First-principles data

DFT (PBEsol) run on BaLi₂SiTe₃Se in Cm, monoclinic (remark: without LO-TO splitting) finished: ω_max(Γ) = 392 1/cm
Stillinger-Weber (force field) run on ordered Hg₀.₈Zn₀.₂Se₀.₄Te₀.₆ in R3m, rhombohedral (remark: without LO-TO splitting) finished: ω_max(Γ) = 289 1/cm
PET-OMat-S (machine-learned potential) run on YAg₃P in P4mm, tetragonal (remark: without LO-TO splitting) finished: ω_max(Γ) = 253 1/cm
r2SCAN meta-GGA run on NiAlGa in Amm2, on the lattice of NiZnGa (remark: without LO-TO splitting) finished: ω_max(Γ) = 396 1/cm
HSE06 hybrid DFT run on beta1-Cu₃Al in Fm-3m, cubic, +1% uniaxial strain along [001] (remark: without LO-TO splitting) finished: ω_max(Γ) = 281 1/cm
HSE06+D3 run on HfS₃ in P2₁/m, monoclinic, +5.4% shear strain between [100] and [010] (remark: without LO-TO splitting) finished: ω_max(Γ) = 554 1/cm [experiment: unstrained HfS3 (monoclinic P2_1/m, P21/m): highest zone-centre phonon = 524 cm⁻¹ (single crystal, 300 K, Raman)]
DFT (PBEsol) run on B2 NiAl, -2% uniaxial strain along [110] (remark: without LO-TO splitting) finished: ω_max(Γ) = 319 1/cm
GFN1-xTB (tight binding) run on ordered PbSe₀.₅Te₀.₅ in R-3m, rhombohedral (remark: without LO-TO splitting) finished: ω_max(Γ) = 186 1/cm
DFT (PBEsol) run on cubic BP, +1% uniaxial strain along [110] (remark: without LO-TO splitting) finished: ω_max(Γ) = 809 1/cm [experiment: unstrained BP (zinc blende, F-43m): highest zone-centre phonon = 794 cm⁻¹ (300 K, Raman scattering)]
r²SCAN+rVV10 run on Pb₃Zn₃Te₅Se in Cm, monoclinic (remark: without LO-TO splitting) finished: ω_max(Γ) = 244 1/cm
rVV10 run on ordered HfS₀.₅SeTe₀.₅ in P3m1, trigonal, +0.75% uniaxial strain along [11-20] (remark: without LO-TO splitting) finished: ω_max(Γ) = 279 1/cm
PET-MAD-S 1.6 (machine-learned potential) run on Y₂PtPd in Fm-3m, cubic (remark: without LO-TO splitting) finished: ω_max(Γ) = 167 1/cm
DFT (PBEsol) run on SrAgF₄ in I4/mcm, tetragonal (remark: without LO-TO splitting) finished: ω_max(Γ) = 427 1/cm
PET-OMat-S (machine-learned potential) run on tetragonal YSi₂, +3% uniaxial strain along [100] (remark: without LO-TO splitting) finished: ω_max(Γ) = 396 1/cm
DFT (PBEsol) run on In₂NSb in P3m1, trigonal (remark: without LO-TO splitting) finished: ω_max(Γ) = 590 1/cm
r²SCAN+rVV10 run on 1T-CrSe₂ (remark: without LO-TO splitting) finished: ω_max(Γ) = 261 1/cm
MACE-MPA-0 (machine-learned potential) run on PtNi₂Si₄ in R-3m, rhombohedral, at 3 GPa (remark: without LO-TO splitting) finished: ω_max(Γ) = 366 1/cm
DFT (PBEsol) run on In3GaAl2As6 in P3m1 (remark: without LO-TO splitting) finished: ω_max(Γ) = 359 1/cm
r2SCAN meta-GGA run on ordered Cu₂HgSi₀.₅Ge₀.₅S₄ in Pm, monoclinic (remark: without LO-TO splitting) finished: ω_max(Γ) = 501 1/cm
PET-MAD-S 1.6 (machine-learned potential) run on WNbSiN in Pmm2, orthorhombic (remark: without LO-TO splitting) finished: ω_max(Γ) = 557 1/cm
PET-OMAD-S+D3(BJ) (machine-learned potential) run on HfTeH₂ in R-3m, rhombohedral, on the lattice of HfSeH2 (remark: without LO-TO splitting) finished: ω_max(Γ) = 1420 1/cm
MACE-MPA-0 (machine-learned potential) run on Li₃NbO₄ in I4/mmm, tetragonal (remark: without LO-TO splitting) finished: ω_max(Γ) = 684 1/cm
DFT (PBEsol) run on ZnTe in P6₃mc, hexagonal (remark: without LO-TO splitting) finished: ω_max(Γ) = 201 1/cm [experiment: ZnTe (zinc blende, F-43m): highest zone-centre phonon = 177 cm⁻¹ (single crystal, 300 K, off-resonance Raman)]
PET-OMat-S+D3(BJ) (machine-learned potential) run on NaSnAs in P63mc (remark: without LO-TO splitting) finished: ω_max(Γ) = 214 1/cm
MACE-MPA-0 (machine-learned potential) run on NaHgSbTe4 in I-4 (remark: doubtful: it relaxed to a cell whose proportions differ from the given one's by over 8%; without LO-TO splitting) finished: ω_max(Γ) = 182 1/cm
HSE06 hybrid DFT run on Rh₂AlSi₂ in P-3m1, trigonal (remark: without LO-TO splitting) finished: ω_max(Γ) = 386 1/cm
MACE-MPA-0 (machine-learned potential) run on ordered Cd₀.₇₅Hg₀.₂₅S₀.₅Te₀.₅ in P3m1, trigonal (remark: without LO-TO splitting) finished: ω_max(Γ) = 246 1/cm
DFT-LDA run on HfIr₂Zn in P4/mmm, tetragonal (remark: without LO-TO splitting) finished: ω_max(Γ) = 225 1/cm
SevenNet-l3i5 (machine-learned potential) run on HfMoGe in Pnma, orthorhombic, +1.5% biaxial strain in the (100) plane (remark: without LO-TO splitting) finished: ω_max(Γ) = 264 1/cm
MACE-MPA-0 (machine-learned potential) run on Ti₄Mo₃Cu in Pmmm, orthorhombic (remark: without LO-TO splitting) finished: ω_max(Γ) = 228 1/cm
HSE06 hybrid DFT run on VCo3Te4 in P-43m (remark: without LO-TO splitting) finished: ω_max(Γ) = 297 1/cm
PET-MAD-S 1.6 (machine-learned potential) run on ordered In₀.₈Ga₀.₂P₀.₈Sb₀.₂ in Imm2, orthorhombic, at 3 GPa (remark: without LO-TO splitting) finished: ω_max(Γ) = 352 1/cm